| formula | space group | theory | atomic volume [Å³ per atom] | lab value |
|---|---|---|---|---|
| HgNiO2 | R-3m | DFT-r2SCAN | 13 | - |
| Al5Ti3 | P4/mmm | DFT-r2SCAN | 16 | - |
| Co3HgMg4O32P8Sr4 | P1 | r2SCANh | 12 | - |
| rocksalt HfN | - | DFT-r2SCAN | 12 | volume = 11.53 Å³/atom (diffraction) |
| InNaO8Se2 | C2/m | r2SCAN+rVV10 | 14 | - |
| PdSc2 | Fd-3m | DFT-r2SCAN | 20 | - |
| Ba3Dy4O9 | R32 | DFT-r2SCAN | 17 | Ba3Dy4O9 (R3): volume = 17.13 Å³/atom (diffraction) |
| alpha-B2CuO6Sr2 | - | DFT-r2SCAN | 12 | volume = 12.26 Å³/atom (diffraction) |